Simulation summary

Co3AgAl3 (I4mm, No. 107), using the Co3AgCu3 cell parameters | r2SCAN | net magnetic moment μ: 0.5 μB per atom
Cd6SnSiNF (F-43m), on the lattice of Ca6SnSiNF | r2SCAN (remark: doubtful) | DOS within ~0.2 eV of E_F: 0.355 states/eV per atom
Rb2GeCl4 (C2/m, No. 12) | PET-OMat-S (machine-learned potential) (remark: without LO-TO splitting) | ω_max(Γ): 204 1/cm
CaLu2O4 (Fd-3m, No. 227) | CAM-B3LYP | ν_H: 0.311 | aggregate compressional wave velocity V_P: 5.360 km s⁻¹ | polycrystalline shear wave velocity: 2.807 km s⁻¹ | elastic Debye temperature θ_D: 377.7 K
GeF4 (C2/c, No. 15), (010) biaxial strain, ε = +1% | HSE06+D3 | volume per atom: 16 Å³/atom [lab value: unstrained GeF4 (I-43m): volume = 16.50 Å³/atom (diffraction)]
ordered Hg0.375Zn0.625S0.75Te0.25 (P3m1, No. 156) | PBEsol | ΔE_f: -0.4 eV/atom
RuIn3 (P4_2/mnm, No. 136), (110) biaxial strain, ε = -1.5% | HSE06 | volume per atom: 22 Å³/atom
La2Ag3Al (Fmmm, No. 69), sheared by +6.75% between the [001] and [010] axes | HSE06 | theoretical VBM–CBM gap: 0.0 eV
HgCoC4N4Se4 (I-4, No. 82), (001) biaxial strain, ε = +1.6% | TPSS | theoretical VBM–CBM gap: 1.5 eV
Cd2GeSe4 (I-4, No. 82) | rev-vdW-DF2 (remark: doubtful: it includes the strain energy of another functional's geometry) | relative energy vs. the Aem2 polymorph: -58.68 meV/atom
HfMnAu6 (C2/m, No. 12), uniaxial [010] strain of +3.6% | r2SCAN | volume per atom: 18 Å³/atom
La6CoSn2 (P-62m, No. 189), (0001) biaxial strain, ε = +0.75% | r2SCAN+rVV10 | volume per atom: 30 Å³/atom
Ba3OS2 (P-3m1, No. 164), P-3m1-ordered, unlike-pair fraction 17% | HSE06 | energy relative to the P-3m1 ordering with 33% unlike pairs: -1.091 meV/atom
C4H4O2 (P21), +1% biaxial strain in the (001) plane | G0W0+BSE | electron–hole binding energy of the lowest direct excitonic state: 2.898 eV | lowest bright exciton energy: 5.374 eV | RI at 589 nm (incl. excitons): 1.591
MgTe (P-3m1, No. 164) | r2SCAN+D3(BJ) | harmonic average of the effective mass of holes over crystal directions: 0.447 m_0 | Voigt–Reuss–Hill shear modulus: 9.54 GPa | modulus of elasticity (Hill average): 25.07 GPa | C11: 53.35 GPa | C12: 30.05 GPa
LaOs2Ge2 (I4/mmm) | r2SCAN | ΔE_f: -0.5 eV/atom
C2H8BrN (C2/m) | rVV10 | theoretical minimum direct band gap: 4.733 eV
Cu5Ag5Sn2 (Pmmm, No. 47) | SevenNet-0 (machine-learned potential) | incompressibility: 91 GPa
LiAcFeH6 (P3m1, No. 156), uniaxial [0001] strain of -0.5% | PBEsol | theoretical minimum direct band gap: 0.562 eV
Be3Zn3S4Te2 (P3m1) | r2SCAN | theoretical minimum direct band gap: 1.860 eV
In2GaAs3 (C2/m, No. 12), at p = 3 GPa | PBEsol | DOS within ~0.4 eV of E_F: 0.315 states/eV per atom
Pt5AgSi (P4/mmm, No. 123) | PET-OMat-S (machine-learned potential) | incompressibility: 196 GPa
B11 TiAg (P4/nmm, No. 129), uniaxial [110] strain of +1.6% | HLE17 | theoretical VBM–CBM gap: 0.0 eV
FePdS2 (P-6m2, No. 187), at p = 8 GPa | PBEsol | DOS within ~0.2 eV of E_F: 0.834 states/eV per atom
Cr3Re4 (I4/mmm, No. 139) | r2SCAN | unit cell dimension a: 2.962 Å | c-axis length: 21.23 Å | calculated density: 16.06 g cm⁻³ | average nearest-neighbor distance: 2.538 Å | minimum distance from Re to its nearest neighbors: 2.558 Å | first-shell Re bond distance (max.): 3.188 Å
YScSb (I4/mmm, No. 139) | PET-OMat-S (machine-learned potential) | Voigt–Reuss–Hill shear modulus: 40.18 GPa | modulus of elasticity (Hill average): 100.6 GPa | C11: 103.7 GPa | C12: 47.19 GPa | C13: 44.02 GPa | C33: 134.3 GPa
C20H16 (P-1, No. 2), at p = 3 GPa | HSE06+D3 | volume per atom: 8 Å³/atom [lab value: C20H16 (P-1) at ambient pressure: volume = 9.36 Å³/atom (143 K, diffraction)]
Ba2TaPt4Si3 (P-4m2, No. 115) | PET-OMat-S (machine-learned potential) | volume per atom: 21 Å³/atom
Fe4CoIn5 (P4/mmm, No. 123) | PBEsol (remark: doubtful) | DOS within ~0.2 eV of E_F: 1.146 states/eV per atom | degree of spin polarisation around E_F: -60.18 % | maximum spin magnetic moment on a single atom: 2.104 Bohr magnetons | E_MCA (positive: easy axis, negative: easy plane): -0.032 meV/atom | MCA energy density (+ easy axis, − easy plane): -0.337 MJ/m³ | orbital magnetic moment of the most magnetic element: 0.103 Bohr magnetons
CaMg6Pr (P-6m2, No. 187) | PBEsol | net magnetic moment μ: 0.3 μB per atom
BaAs3 (C2/m, No. 12), +2% [001] uniaxial strain, lateral dimensions fixed | r2SCAN | average nearest-neighbor distance: 2.666 Å | minimum distance from Ba to its nearest neighbors: 3.293 Å | first-shell Ba bond distance (max.): 3.812 Å
TaWMo2Co12 (P-6m2, No. 187), +2% (0001) biaxial strain, out-of-plane dimension fixed | EAM (force field) | strain energy: 12.21 meV/atom | mean in-plane normal stress in the tension-positive convention: 7.644 GPa